Comparing methods with experiment: volume

MoSe2Cl12 (Fdd2): calculated: r²SCAN+U+rVV10 25.56 Å³/atom | lab: 26.17 Å³/atom (diffraction)
C16H22N2O20P4Zn3 (P-1): calculated: r²SCAN+rVV10 9.64 Å³/atom | lab: 10.04 Å³/atom (295 K, diffraction)
Sc3Co2Ge3 (Cmcm): calculated: MACE-MPA-0 (machine-learned potential) 16.39 Å³/atom; DFT-PBEsol 15.93 Å³/atom; r²SCAN+rVV10 16.32 Å³/atom; DFT-PBE 16.58 Å³/atom; DFT-r2SCAN 16.47 Å³/atom | lab: 16.76 Å³/atom (diffraction)
Ba2BiV3O11 (P21/c): calculated: DFT-r2SCAN 15.66 Å³/atom | lab: 15.39 Å³/atom (diffraction)
Na3Fe2S4 (Pnma): calculated: DFT-r2SCAN 20.72 Å³/atom | lab: 21.00 Å³/atom (diffraction)
PrCo4B (P6/mmm): calculated: DFT-PBE 12.92 Å³/atom; DFT-r2SCAN 12.91 Å³/atom | lab: 13.02 Å³/atom (diffraction)
CsC4O2N2H3S (C2/m): calculated: DFT-r2SCAN 14.12 Å³/atom | lab: 13.75 Å³/atom (300 K, diffraction)
Sr(H2PO2)2 (C2/c): calculated: DFT-r2SCAN 12.7 Å³/atom; r²SCAN+rVV10 12.02 Å³/atom | lab: 12.49 Å³/atom (293 K, diffraction)
C20S2F14 (C2/m): calculated: r²SCAN+rVV10 11.72 Å³/atom | lab: 11.92 Å³/atom (100 K, diffraction)
B1 TbTe: calculated: DFT-PBEsol 28.19 Å³/atom; DFT-PBE 29.53 Å³/atom; DFT-r2SCAN 29.34 Å³/atom; MACE-MPA-0 (machine-learned potential) 29.47 Å³/atom; r²SCAN+rVV10 29.03 Å³/atom | lab: 28.89 Å³/atom (diffraction)
CuSeO3 (P21/c): calculated: r²SCAN+U 13.48 Å³/atom; DFT-r2SCAN 13.53 Å³/atom | lab: 13.36 Å³/atom (diffraction)
C7H10N2O2 (P-1): calculated: PET-MAD-S 1.6+D3(BJ) (machine-learned potential) 8.334 Å³/atom; r²SCAN+rVV10 8.128 Å³/atom | lab: 9.67 Å³/atom (293 K, diffraction); 9.08 Å³/atom (diffraction); 8.66 Å³/atom (150 K, diffraction)
C2H9AsN4O4S (P-1): calculated: r²SCAN+rVV10 10.21 Å³/atom | lab: 10.75 Å³/atom (295 K, diffraction)
C5H8N2O4S (P21/c): calculated: r²SCAN+rVV10 9.21 Å³/atom | lab: 9.71 Å³/atom (120 K, diffraction)
As4S4 (P21/c): calculated: HSE06+D3 23.12 Å³/atom | lab: 24.91 Å³/atom (293 K, diffraction); 25.10 Å³/atom (293 K, diffraction); 24.99 Å³/atom (293 K, diffraction); 25.09 Å³/atom (diffraction)
ErTl (Pm-3m): calculated: DFT-PBEsol 26.63 Å³/atom; SevenNet-0 (machine-learned potential) 26.87 Å³/atom; DFT-r2SCAN 26.13 Å³/atom | lab: 25.64 Å³/atom (diffraction); 25.41 Å³/atom (diffraction)